Task: estimate the r²SCAN result for Al4SnSiO10 in Amm2.
Answer: formation energy -2.87 eV/atom

Q: What does PBEsol give for ScTaPt2Ga2 in Pmc2_1, #26?
A: The formation energy is -0.75 eV/atom.

Task: estimate the PET-OMAD-S (machine-learned potential) result for Nb3AlC2 in P6_3/mmc, #194.
Answer: formation energy -0.60 eV/atom

Task: estimate the PBE+U result for K2V8O17 in C2/m, #12.
Answer: formation energy -2.45 eV/atom

Task: estimate the vdW-DF-C09 result for NiTi2 in Fm-3m, #225.
Answer: formation energy 0.09 eV/atom
In the lab, NiTi2 (Fd-3m) shows a formation enthalpy of -75.8 kJ/mol, or -0.262 eV per atom (give or take 0.018, by solution calorimetry).

Q: What does r2SCAN+rVV10 give for rock-salt SnSb in Fm-3m?
A: The formation energy is 0.00 eV/atom.

Task: estimate the PBE result for Mn4SSeTe2 in R3m, #160.
Answer: formation energy -0.21 eV/atom

Task: estimate the PBE result for Ba3ZrTi2O9 in P4/mmm (remark: doubtful: it includes the strain energy of another functional's geometry).
Answer: formation energy -3.13 eV/atom

Task: estimate the r²SCAN result for VTa3Si4 in Pmmm, #47.
Answer: formation energy -0.24 eV/atom

Q: What does PBEsol give for Be2Cd4SeTe5 in Pmm2, #25?
A: The formation energy is -0.35 eV/atom.

Task: estimate the PBE result for CdV2O6 (cadmium metavanadate) in Fm-3m, #225.
Answer: formation energy -1.81 eV/atom

Task: estimate the PBE result for NbMoSi in P-62m, #189.
Answer: formation energy -0.56 eV/atom

Task: estimate the LDA result for PtCu5 in P2/m, #10 (remark: doubtful: it includes the strain energy of another functional's geometry).
Answer: formation energy -0.02 eV/atom

Task: estimate the SevenNet-l3i5 (machine-learned potential) result for Ba2ZrTiS6 in Pmm2, #25.
Answer: formation energy -1.70 eV/atom

Task: estimate the PBE+U result for AgVTe3O12 in P2, #3.
Answer: formation energy -1.42 eV/atom

Task: estimate the PET-OMat-S (machine-learned potential) result for PtPdNi2Si4 in Pm, #6.
Answer: formation energy -0.53 eV/atom